First-principles data

| Compound | Symmetry | System | Functional | Remark | Result | measured |
|---|---|---|---|---|---|---|
| NaInSnF6 | P312 | +1% biaxial strain in the (0001) plane | SevenNet-0 (machine-learned potential) | - | E<sub>strain</sub> 0.534 meV atom⁻¹; ⟨σ<sub>∥</sub>⟩ (tension positive) 0.456 GPa | - |
| tetragonal NaLiTeO<sub>4</sub> | I-4, no. 82 | +1.6% uniaxial strain along [110] | B3LYP | - | calculated energy band gap 4.88 eV | - |
| orthorhombic Rb<sub>2</sub>PtSe<sub>2</sub> | Immm, no. 71 | +3.6% biaxial strain in the (100) plane, other dimensions held | r²SCAN | - | softest optical mode frequency at q = 0 (negative if unstable) 44.10 cm-1; average ε<sub>∞</sub> 5.188; directionally averaged long-wavelength refractive index 2.278 | - |
| Ni3SbSn2 | P6/mmm | - | SevenNet-l3i5 (machine-learned potential) | - | enthalpy of formation -0.19 eV atom⁻¹ | - |
| tetragonal PtNiCu<sub>2</sub> | P4/mmm, no. 123 | - | HSEsol | - | DOS within ~0.4 eV of E<sub>F</sub> 0.482 states/eV per atom | - |
| L12 TaRh<sub>3</sub> | - | +6.75% shear strain between [110] and [001] | PBEsol | - | DOS within ~0.2 eV of E<sub>F</sub> 0.537 states/eV per atom; mean Fermi speed 5.248 10⁵ m/s; E<sub>strain</sub> 42.83 meV atom⁻¹; shear stress σ<sub>s</sub> 14.25 GPa | - |
| IrPt2 | Immm | - | r²SCAN | - | theoretical density 21.61 g/cm3; mean nearest-neighbour distance 2.736 Å; lattice parameter a 2.787 Å; b-axis lattice constant 3.884 Å; c lattice constant 8.269 Å; average of the 12 shortest interatomic distances from the Ir site 2.761 Å | - |
| rhombohedral TiVC | R-3m, no. 166 | - | SevenNet-0 (machine-learned potential) | - | C<sub>44</sub> 44.82 GPa; Voigt-Reuss-Hill Poisson ratio ν<sub>VRH</sub> 0.330; polycrystalline P-wave velocity 6.824 km/s; polycrystalline transverse sound velocity 3.440 km/s; Debye temperature (elastic) 499.3 K | - |
| triclinic Ta<sub>4</sub>Mn | P-1, no. 2 | - | r²SCAN | - | atomic volume 16.5 Å³ per atom | - |
| NaLiSe | R-3m | - | mTASK | doubtful | average electron effective mass 0.37 m0 | - |
| cubic Mn<sub>2</sub>CoGa | F-43m, no. 216 | - | PBEsol+SOC | - | total magnetic moment per atom 1.81 μB per atom | saturation moment per atom = 0.505 μB (polycrystal, SQUID magnetometry at 5 K in 5 T) |
| hexagonal VO | P-62m, no. 189 | - | MN15-L | - | total magnetic moment per atom 0.50 μB per atom | - |
| cubic BNbO<sub>4</sub> | F-43m, no. 216 | -1% biaxial strain in the (001) plane | HSE06 | - | calculated direct band gap 6.309 eV | - |
| SnS2 | R-3m | - | PET-OMAD-S+D3(BJ) (machine-learned potential) | - | relative energy (octahedral 1T polymorph taken as zero) -0.24 meV atom⁻¹ | - |
| monoclinic Lu<sub>2</sub>Zr<sub>2</sub>O<sub>7</sub> | C2/m, no. 12 | - | r2SCAN+rVV10 | - | average electron effective mass 0.49 m0 | - |
| monoclinic In<sub>2</sub>BNSb<sub>2</sub> | Cm, no. 8 | - | PBEsol | - | softest optical mode frequency at q = 0 (negative if unstable) 41.04 cm-1 | - |